{"formula": "BeGeAsP", "sg": "Cc, no. 9", "xc": "AFQMC on cohesion (with the RPA's size correction)", "E_coh (AFQMC) [eV atom⁻¹]": 3.81, "ratio of the correlation contribution to the total cohesive energy [%]": 45}
{"formula": "NdGa3(BO3)4", "sg": "R32", "xc": "DFT-HSE06", "remark": "4f levels left out", "calculated min. direct gap [eV]": 6.92}
{"formula": "Ba₃SnN", "sg": "P6₃/mmc, no. 194", "xc": "r2SCAN+rVV10", "crystal density [g cm⁻³]": 5.37, "energy above the lowest-energy combination of other phases [meV/atom]": 13, "cohesion energy [eV atom⁻¹]": 3.77, "density of states at the Fermi energy [per eV per atom]": 0.65}
{"formula": "CaMgSi (calcium magnesium silicide)", "sg": "Pnma, no. 62", "xc": "DFT-HSE06", "calculated min. direct gap [eV]": 0.33, "experimental value": "band gap 0.26 eV (photoemission)"}